1. Al2W3O12 (space group Pbcn): r²SCAN second-order elastic constant C44 52.8 GPa, second-order elastic constant C66 32.1 GPa
2. calcite-type MgCO₃: r²SCAN second-order elastic constant C44 60.5 GPa, second-order elastic constant C66 98.9 GPa; vs experiment: C44 54.8 GPa (ultrasonic), C66 93 GPa (Brillouin scattering)
3. Mn₂SiO₄ olivine: r²SCAN second-order elastic constant C44 50.2 GPa, second-order elastic constant C66 40.3 GPa
4. CdSiP2 (space group I-42d): r²SCAN second-order elastic constant C44 58.4 GPa, second-order elastic constant C66 54.5 GPa
5. Si2ON2 (space group Cmc21): r²SCAN second-order elastic constant C44 146 GPa, second-order elastic constant C66 80.0 GPa
6. rutile-type NiF₂: r²SCAN second-order elastic constant C44 44.3 GPa, second-order elastic constant C66 106 GPa; vs experiment: C44 46.5 GPa (300 K, ultrasonic pulse superposition), C66 99.4 GPa (300 K, ultrasonic pulse superposition)
7. alpha-BiB₃O₆: r²SCAN second-order elastic constant C44 14.5 GPa, second-order elastic constant C66 72.7 GPa
8. layered perovskite Sr2RuO4 (space group I4/mmm): r²SCAN second-order elastic constant C44 64.6 GPa, second-order elastic constant C66 57.8 GPa; vs experiment: C44 69.5 GPa (tetragonal layered perovskite, single crystal, 4 K, resonant ultrasound spectroscopy), C66 61.2 GPa (300 K, resonant ultrasound spectroscopy)